DFT results

Calculations on BaCuZrO4 (I4mm) with PBEsol yield a lattice constant a of 3.796 Å, a length of lattice vector c of 12.92 Å, a density of 6.353 g/cm3, an average nearest-neighbor distance ⟨dNN⟩ of 2.088 Å, a shortest center-to-vertex distance in the O coordination polyhedron of 1.898 Å and a longest O–X distance (X = first-shell neighbor) of 2.116 Å.

With PBE+D3(BJ), we obtain for WReSnSe6 (Cm, #8) (+2% biaxial strain in the (001) plane) a lattice constant a of 12.24 Å, a cell parameter along the b axis of 3.241 Å, a length of lattice vector c of 10.44 Å, a density of 8.055 g/cm3, an average nearest-neighbor distance ⟨dNN⟩ of 2.586 Å and a shortest center-to-vertex distance in the W coordination polyhedron of 2.546 Å.

With r²SCAN+rVV10, we obtain for PbSnSSe (Amm2) (-1% uniaxial strain along [100]) a lattice constant a of 4.208 Å, a cell parameter along the b axis of 4.222 Å, a length of lattice vector c of 11.79 Å, a density of 6.926 g/cm3, an average nearest-neighbor distance ⟨dNN⟩ of 2.699 Å and a shortest center-to-vertex distance in the Se coordination polyhedron of 2.651 Å.

Calculations on Ta3Nb3As2P4 (Cm, #8) (-1% biaxial strain in the (001) plane) with PBE yield a lattice constant a of 11.90 Å, a cell parameter along the b axis of 3.330 Å, a length of lattice vector c of 10.30 Å, a density of 9.293 g/cm3, an average nearest-neighbor distance ⟨dNN⟩ of 2.542 Å and a shortest center-to-vertex distance in the P coordination polyhedron of 2.512 Å.

With PBEsol, we obtain for NbV2MoS6 (R3, #146) (+1% biaxial strain in the (0001) plane) a lattice constant a of 5.710 Å, a length of lattice vector c of 17.21 Å, a density of 4.952 g/cm3, an average nearest-neighbor distance ⟨dNN⟩ of 2.361 Å, a shortest center-to-vertex distance in the Nb coordination polyhedron of 2.413 Å and a longest Nb–X distance (X = first-shell neighbor) of 2.473 Å.

With r2SCAN, we obtain for InGaO3 (R3c, #161) (-1.6% biaxial strain in the (11-20) plane) a lattice constant a of 5.219 Å, a length of lattice vector c of 13.60 Å, a density of 7.120 g/cm3, an average nearest-neighbor distance ⟨dNN⟩ of 1.968 Å, a shortest center-to-vertex distance in the In coordination polyhedron of 2.098 Å and a longest In–X distance (X = first-shell neighbor) of 2.270 Å.

With PBE, we obtain for Ta3Nb4N7 (I4/mmm) a lattice constant a of 3.109 Å, a length of lattice vector c of 31.33 Å, a density of 11.10 g/cm3, an average nearest-neighbor distance ⟨dNN⟩ of 2.192 Å, a shortest center-to-vertex distance in the Nb coordination polyhedron of 2.214 Å and a longest Nb–X distance (X = first-shell neighbor) of 2.338 Å.

Measurements on HFeO2 (Pnma) find a = 9.951, b = 3.018, c = 4.598 Å (273 K, diffraction, on the paper's own axes). Measurements on unstrained HFeO2 (goethite, Pnma) find a density of 4.28 g/cm³ (natural mineral, given as specific gravity). Calculations on goethite (HFeO2) (Pnma, #62) (+1.5% uniaxial strain along [100]) with PBE yield a lattice constant a of 10.17 Å, a cell parameter along the b axis of 3.009 Å, a length of lattice vector c of 4.641 Å, a density of 4.154 g/cm3, an average nearest-neighbor distance ⟨dNN⟩ of 1.437 Å and a shortest center-to-vertex distance in the Fe coordination polyhedron of 1.887 Å.

In experiments on SnS2 (P63mc), a = 3.649 Å (C27 polytype). In experiments on SnS2 (P-3m1), the density is 4.49 g/cm³. With PBE+D3(BJ), we obtain for 4H-SnS2 a lattice constant a of 3.666 Å, a length of lattice vector c of 11.64 Å, a density of 4.481 g/cm3, an average nearest-neighbor distance ⟨dNN⟩ of 2.582 Å and a shortest interatomic distance involving Sn of 2.581 Å.

Calculations on ordered InP0.5Sb0.5 (R3m, #160) (+1% biaxial strain in the (0001) plane) with PBE yield a lattice constant a of 4.494 Å, a length of lattice vector c of 21.79 Å, a density of 4.998 g/cm3, an average nearest-neighbor distance ⟨dNN⟩ of 2.668 Å, a shortest center-to-vertex distance in the Sb coordination polyhedron of 2.808 Å and a longest Sb–X distance (X = first-shell neighbor) of 2.867 Å.

Measurements on Ti (P63/mmc) at ambient pressure find a density of 4.5 g/cm³ (wire). Measurements on Ti (ω, hexagonal, P6/mmm) at ambient pressure find a = 4.625, c = 2.813 Å (298 K). With PBE, we obtain for Ti (P6/mmm, #191) (at 2 GPa) a lattice constant a of 4.553 Å, a length of lattice vector c of 2.817 Å, a density of 4.714 g/cm3, an average nearest-neighbor distance ⟨dNN⟩ of 2.692 Å and a shortest interatomic distance involving Ti of 2.629 Å.

Experiment gives LiTi2O4 (Fd-3m) a = 8.405 Å (spinel, 300 K). Calculations on spinel LiTi2O4 (Fd-3m) with PBEsol yield a lattice constant a of 8.358 Å, a density of 3.792 g/cm3, an average nearest-neighbor distance ⟨dNN⟩ of 1.988 Å, a shortest center-to-vertex distance in the Li coordination polyhedron of 1.986 Å and a longest Li–X distance (X = first-shell neighbor) of 1.986 Å.

Experiment gives TaSi2 (P6222) a = 4.773, c = 6.552 Å (CrSi2 type) and a density of 9.072 g/cm³ (CrSi2 type (C40), X-ray density). Calculations on hexagonal TaSi2 with PBEsol yield a lattice constant a of 4.761 Å, a length of lattice vector c of 6.550 Å, a density of 9.186 g/cm3, an average nearest-neighbor distance ⟨dNN⟩ of 2.564 Å and a shortest interatomic distance involving Ta of 2.597 Å.

Calculations on ordered Mn2Ga0.5Al0.5B2 (C2/m, #12) (+0.5% biaxial strain in the (010) plane) with PBE yield a lattice constant a of 5.821 Å, a cell parameter along the b axis of 5.670 Å, a length of lattice vector c of 5.813 Å, a density of 6.431 g/cm3, an average nearest-neighbor distance ⟨dNN⟩ of 2.016 Å and a shortest center-to-vertex distance in the Ga coordination polyhedron of 2.347 Å.

As measured, unstrained ZrO2 (phase not stated) has a density of 6.1 g/cm³ (structural zirconia ceramic). With PBEsol, we obtain for rutile-type ZrO2 (+0.5% biaxial strain in the (001) plane) a lattice constant a of 4.878 Å, a length of lattice vector c of 3.233 Å, a density of 5.320 g/cm3, an average nearest-neighbor distance ⟨dNN⟩ of 2.100 Å, a shortest center-to-vertex distance in the O coordination polyhedron of 2.100 Å and a longest O–X distance (X = first-shell neighbor) of 2.108 Å.

In experiments on unstrained Ta2Se8I (tetragonal, I422), a = 9.531, c = 12.824 Å (X-ray diffraction). With PBE, we obtain for Ta2Se8I (I422) (+1.6% biaxial strain in the (001) plane) a lattice constant a of 9.925 Å, a length of lattice vector c of 12.96 Å, a density of 5.833 g/cm3, an average nearest-neighbor distance ⟨dNN⟩ of 2.547 Å, a shortest center-to-vertex distance in the I coordination polyhedron of 3.389 Å and a longest I–X distance (X = first-shell neighbor) of 3.389 Å.

Calculations on CoRuSi2 (P4mm, #99) (at 6 GPa) with PBE yield a lattice constant a of 3.051 Å, a length of lattice vector c of 5.166 Å, a density of 7.462 g/cm3, an average nearest-neighbor distance ⟨dNN⟩ of 2.319 Å, a shortest center-to-vertex distance in the Ru coordination polyhedron of 2.400 Å and a longest Ru–X distance (X = first-shell neighbor) of 3.051 Å.

With PBE, we obtain for W2Co9Ni12B6 (Fm-3m, #225) a lattice constant a of 10.45 Å.

With PBE, we obtain for Fe3Co3Ga2C (P4mm, #99) (at 4.5 GPa) a lattice constant a of 3.721 Å, a length of lattice vector c of 7.093 Å, a density of 8.382 g/cm3, an average nearest-neighbor distance ⟨dNN⟩ of 2.161 Å, a shortest center-to-vertex distance in the Ga coordination polyhedron of 2.552 Å and a longest Ga–X distance (X = first-shell neighbor) of 2.636 Å.

Calculations on ordered Zr0.5Hf0.5O2 (P-4m2, #115) with PBE yield a lattice constant a of 3.605 Å, a length of lattice vector c of 5.255 Å, a density of 8.113 g/cm3, an average nearest-neighbor distance ⟨dNN⟩ of 2.072 Å, a shortest center-to-vertex distance in the Zr coordination polyhedron of 2.077 Å and a longest Zr–X distance (X = first-shell neighbor) of 2.077 Å.

With PBE, we obtain for Fe20Zn2AlC6 (Fm-3m, #225) a lattice constant a of 10.51 Å.

With PBEsol, we obtain for Co2PtAl (Pmmm, #47) a lattice constant a of 2.655 Å, a cell parameter along the b axis of 3.596 Å, a length of lattice vector c of 5.131 Å, a density of 11.52 g/cm3, an average nearest-neighbor distance ⟨dNN⟩ of 2.506 Å and a shortest center-to-vertex distance in the Co coordination polyhedron of 2.454 Å.

With PBE, we obtain for Y2Sc3N5 (R-3m) (-3% biaxial strain in the (0001) plane) a lattice constant a of 3.210 Å, a length of lattice vector c of 41.04 Å, a density of 5.205 g/cm3, an average nearest-neighbor distance ⟨dNN⟩ of 2.294 Å, a shortest center-to-vertex distance in the N coordination polyhedron of 2.264 Å and a longest N–X distance (X = first-shell neighbor) of 2.365 Å.

With PBE+D3(BJ), we obtain for Sb2SSeTe (R3m) (+0.75% biaxial strain in the (0001) plane) a lattice constant a of 4.088 Å, a length of lattice vector c of 27.98 Å, a density of 5.930 g/cm3, an average nearest-neighbor distance ⟨dNN⟩ of 2.863 Å, a shortest center-to-vertex distance in the S coordination polyhedron of 2.720 Å and a longest S–X distance (X = first-shell neighbor) of 2.720 Å.